Computed values

formula; symmetry; expt.; functional; electron-phonon resistivity at 300 K [μΩ·cm]
Sc₂NCl; P6₃/mmc; -; GGA-PBEsol; 19.9
BaInSn; P3m1; -; r²SCAN; 96.6
ThTe (thorium telluride); P6₃/mmc; -; GGA-PBEsol; 21.1
rock-salt ScAs; Fm-3m; resistivity 219 μΩ cm (powder, 300 K, four-lead); r²SCAN; 18.0
CaCoGeH; P4/nmm; -; r²SCAN; 29.6
Ba-Sn compound BaSn₅; P6/mmm; -; r²SCAN; 54.2
ordered Li₂BeGe₀.₅Si₀.₅; P-6m2; -; GGA-PBEsol; 22.5
Pd2CdZn; I4/mmm; -; GGA-PBEsol; 3.5
Sc-Pt-Zn compound Sc₂PtZn; Fm-3m; -; r²SCAN; 29.4
CaSiH; R-3m; -; r²SCAN; 86.6
CsCl-type LiPd; Pm-3m; -; GGA-PBEsol; 3.4
Nb3Sb; Pm-3n; resistivity 70 μΩ cm (single crystal, 295 K, spot-welded leads); GGA-PBEsol; 64.8